TiMnRhGe [F-43m] was studied in DFT (LDA), where its E$_f$ equals -0.61 eV atom⁻¹.
ZrNiAuAl [P-3m1] was studied in hybrid DFT (HSE06), where its near-Fermi-level density of states (DOS, window half-width ≈ 0.2 eV) equals 0.377 states/eV per atom, its G$_H$ equals 72.17 GPa, its isotropic Young's modulus in the Voigt–Reuss–Hill (VRH) scheme equals 187.1 GPa, its C$_{11}$ equals 261.8 GPa, its C$_{12}$ equals 108.6 GPa and its C$_{13}$ equals 94.13 GPa.
SrAl$_2$C$_2$ [P$\bar{3}$m1] was studied in DFT (r2SCAN), where its C$_{13}$ equals 47.20 GPa, its C$_{33}$ equals 269.8 GPa, its C$_{44}$ equals 101.0 GPa, its Voigt-Reuss-Hill Poisson ratio ν$_{VRH}$ equals 0.158, its longitudinal wave velocity of the polycrystalline aggregate equals 8.279 km/s and its polycrystalline shear wave velocity equals 5.277 km/s.
InBi [P4/nmm] was studied in DFT (r2SCAN) (remark: doubtful: it relaxed to a cell whose proportions differ from the given one's by over 8%), where its volume equals 31.6 Å3/atom. As measured, it has a volume of 29.88 Å³/atom (diffraction).
Within sX-LDA, chalcopyrite CuInS$_2$ is found to have a theoretical bandgap of 1.28 eV. In the lab, it shows a band gap of 1.54 eV (chalcopyrite).
Within DFT (PBEsol), ordered Cd$_{0.25}$Zn$_{0.75}$Te [R3m] ([11$\bar{2}$0] axis strained uniaxially by +4.5%) is found to have a volume of 29.9 Å3/atom.
Ra$_2$ZnTeO$_6$ [Fm$\bar{3}$m] was studied in hybrid DFT (HSE06), where its volume equals 14.1 Å3/atom.
LaAuS$_2$ [Pnnm] was studied in DFT (PBEsol), where its volume equals 24.5 Å3/atom.
AuIn2Cu2Sb [R-3m] was studied in DFT (r2SCAN), where its volume equals 20.1 Å3/atom.
Within DFT (r2SCAN), Ga2BP3 [P3m1] (-1.2% uniaxial strain along [0001]) is found to have a lattice constant a of 3.656 Å, a unit-cell edge length c of 8.922 Å, a density ρ of 3.910 g/cm3, a ⟨d$_{NN}$⟩ of 2.156 Å, a d$_{min}$(P–first shell) of 1.948 Å and a maximum distance from P to its first-shell neighbors of 2.328 Å.
Within LDA (VWN), Ta$_2$W$_2$CN$_3$ [Pm] is found to have a theoretical bandgap of 0.00 eV.
Within AM05, LaPdSb [F$\bar{4}$3m] is found to have a C$_{44}$ of 30.99 GPa, a Voigt-Reuss-Hill Poisson ratio ν$_{VRH}$ of 0.311, a longitudinal wave velocity of the polycrystalline aggregate of 4.138 km/s, a polycrystalline shear wave velocity of 2.168 km/s and a Debye characteristic temperature from elastic data of 244.8 K.